Simulation summary

Calculations on SmHS (P-6m2) with DFT-HSE06 (remark: 4f levels left out) yield a calculated band-gap energy of 2.5 eV.
With a test of r2SCAN's magnetic order (no splitting calculated), we obtain for GaCoS2Cl (C222) a mean AM spin splitting at the HSE06 level of 0.000 eV.
Calculations on BiKTe2 (R-3m) with DFT-HSE06 yield a calculated smallest direct gap of 1.86 eV, a volumetric mass density of 5.64 g/cm³ and a ΔE vs. competing phases of -48 meV/atom.
With r2SCAN+U, we obtain for CrMn3Li4O8 (C2/m) a volumetric mass density of 4.27 g/cm³ and a ΔE vs. competing phases of 24 meV/atom.
With r2SCAN+U, we obtain for MoFeO4 (I4/mmm) an enthalpy of formation of -1.7 eV/atom. When MoFeO4 (C2/m) is measured, the formation enthalpy is -1060 kJ/mol, or -1.831 eV/atom (298 K, Kubaschewski's thermochemical tables).
With r2SCAN+rVV10, we obtain for NbAs (I41md) an average volume per atom of 17 Å³ per atom. Measurements on NbAs (I41md) find a volume of 17.39 Å³/atom (diffraction).
Calculations on Li2GeF6 (P-31m) with DFT-HSE06 yield a calculated band-gap energy of 9.0 eV.
Calculations on HfLi2TeO6 (R3) with r2SCAN+D3 yield a volumetric mass density of 6.62 g/cm³ and a ΔE vs. competing phases of -12 meV/atom.
With DFT-PBE, we obtain for Ni15Nb2Sc3 (R-3m) an average volume per atom of 13 Å³ per atom.
With DFT-r2SCAN, we obtain for C3PO2 (P1) an enthalpy of formation of -0.9 eV/atom.
Calculations on Ga2PdLi (Fm-3m) with DFT-r2SCAN yield an enthalpy of formation of -0.5 eV/atom.
With DFT-PBE, we obtain for YAlSi (Cmcm) a volumetric mass density of 4.05 g/cm³, a ΔE vs. competing phases of -4 meV/atom, an E_coh of 4.70 eV/atom and a DOS at the Fermi level of 0.31 per eV per atom.